Q: What does r²SCAN give for hexagonal iron monosilicide (P6/mmm)?
A: The net magnetic moment μ is 0.00 μB/atom.
In experiments on FeSi (phase not stated), the saturation moment per atom is 0.1 μB (5 K, disordered alloy, per Fe atom, magnetisation measurements).

Q: What does r²SCAN+rVV10 give for the (0 0 1) surface of orthorhombic SnCa2Se4 (Cmmm)?
A: The surface energy per unit area is 0.55 J m⁻².

Task: estimate the r²SCAN+DMFT at 600 K result for 1T-NiLi2O2.
Answer: proportion of the DMFT states at the poorer bandgap edge belonging to one kind of magnetic ion 48 %

Q: What does r²SCAN give for the (10-10) surface of wurtzite CdS (P63mc)?
A: The ionization potential is 6.20 eV.
As measured, CdS (P63mc) has an ionisation energy of 7.26 eV (photoemission).

Task: estimate the r²SCAN result for tetragonal ZnLiCsO2 (I-4m2).
Answer: volume 15.2 Å³/atom

Task: estimate the r²SCAN+rVV10 result for the (1 1 2) surface of monoclinic Ir8Fe3 (C2/m).
Answer: surface energy per unit area 2.96 J m⁻²

Q: What does AFQMC on cohesion (with the RPA's size correction) give for MgAl2S4 (I-4)?
A: The AFQMC atomization energy per atom is 4.422 eV per atom and the correlation fraction of the cohesive energy (E_coh^corr/E_coh) is 31 %.

Q: What does r²SCAN give for rhombohedral BaTl2O2 (R-3m)?
A: The bulk modulus is 29 GPa.